formula  symmetry  system  functional  remark  highest Γ-point phonon frequency [cm-1]  lab value
LaAlGa2O6  R-3  -  DFT (PBEsol)  without LO-TO splitting  635  -
β-plumbic oxide  -  -  SG4  without LO-TO splitting  614  highest zone-centre phonon = 653 cm⁻¹ (Raman)
ZrO2  C2/m  on the lattice of TiO2  r2SCAN meta-GGA  without LO-TO splitting  1016  unstrained ZrO2 (monoclinic, P21/c): highest zone-centre phonon = 757 cm⁻¹ (highest Raman-active mode, Raman spectroscopy)
Ba4BiAsO8  Cmmm  +1.5% axial strain along [100] at fixed cross-section  HSE06 hybrid DFT  without LO-TO splitting  673  -